First-principles data

zirconium orthogermanate in P4/nbm, ε_biax = +1% in the (001) plane by GGA-PBEsol -> volume 10.4 Å³ per atom [observed: unstrained ZrGeO4 (I41/a): volume 10.41 Å³/atom (diffraction)]
C16H6S6 in C2/c, under 1.5 GPa pressure by r2SCAN+D3(BJ) -> volume 11.6 Å³ per atom [observed: C16H6S6 (C2/c) at ambient pressure: volume 12.73 Å³/atom (160 K, diffraction)]